Simulation summary

Compound & Space group & observed & Method & B$_{R}$ (300 K, r2SCAN) [GPa] \\
\hline
Hf$_{2}$Si & I4/mcm & - & r2SCAN, Reuss's bound at 300 K & 143.9 \\
RuSi$_{4}$P$_{4}$ & P1 & - & r2SCAN, Reuss's bound at 300 K & 124.9 \\
6H-MoCr$_{2}$Ba$_{3}$O$_{9}$ & - & - & r2SCAN, Reuss's bound at 300 K & 133.2 \\
icosahedral boron arsenide (B$_{6}$As) & - & bulk modulus 150 GPa (powder, 300 K, synchrotron X-ray diffraction in a diamond anvil cell) & r2SCAN, Reuss's bound at 300 K & 183.5 \\